First-principles data

r²SCAN gives orthorhombic TiGa2 (Cmmm) (uniaxially strained by +2.4% along [010]) an atomic volume of 15.6 Å3/atom.

r²SCAN predicts that rhombohedral Ba2SrLu4O9 (R32) (P = 10 GPa) has a computed minimum direct band gap of 3.646 eV.

PBEsol gives CuTa2O6 (P42/mnm) (-1.5% uniaxial strain along [110]) a computed VBM–CBM gap of 0.00 eV. When unstrained CuTa2O6 (phase not stated) is measured, the band gap is 2.4 eV.

LDA gives Zr2WSi2 (P4/mbm) (+2.4% biaxial strain in the (001) plane) a computed VBM–CBM gap of 0.00 eV.

HSE06 gives hexagonal ZnNi5 (P-62m) a density of states within about 0.2 eV of the Fermi energy of 0.364 states/eV per atom, a spin polarization near the Fermi level of -36.33 % and a largest atomic spin magnetic moment of 0.832 Bohr magnetons.

LDA gives Mg3Cd2ZnSe6 (P3m1) an electron band mass of 0.12 m₀.

PBEsol gives tetragonal BaCuGa3 (I4mm) (under biaxial strain of +2.4% in the (001) plane, other dimensions fixed) a density of states within about 0.2 eV of the Fermi energy of 0.438 states/eV per atom, an E_strained − E_unstrained of 9.408 meV per atom and an average in-plane stress (tensile positive) of 2.871 GPa.

SevenNet-0 (machine-learned potential) gives orthorhombic HfO2 (Pbcn) (uniaxially strained by -1.5% along [001]) an atomic volume of 12.3 Å3/atom. In experiments on unstrained HfO2 (P21/c), the volume is 11.53 Å³/atom (diffraction).

r²SCAN predicts that cubic KFeO3 (Pm-3m) (using the KOsO3 cell parameters) has a density of states within about 0.2 eV of the Fermi energy of 0.355 states/eV per atom, a spin polarization near the Fermi level of -53.17 %, an arithmetic mean of the Voigt and Reuss shear moduli of 78.57 GPa, a VRH-averaged elastic modulus E of 183.5 GPa, a single-crystal elastic constant C11 of 191.4 GPa and a single-crystal elastic constant C44 of 81.43 GPa.

rev-vdW-DF2 predicts that orthorhombic MgIr2Si2 (Pmmn) (remark: doubtful: it includes the strain energy of another functional's geometry) has a formation energy of -0.41 eV/atom.

rVV10 gives rhombohedral As2O3 (R3m) (remark: doubtful: it relaxed to a cell whose proportions differ from the given one's by over 8%) an electron band mass of 0.44 m₀.

r²SCAN gives monoclinic Mg3Al2SiO8 (Cm) ((010)-plane biaxial strain: +1%) an electron band mass of 0.38 m₀.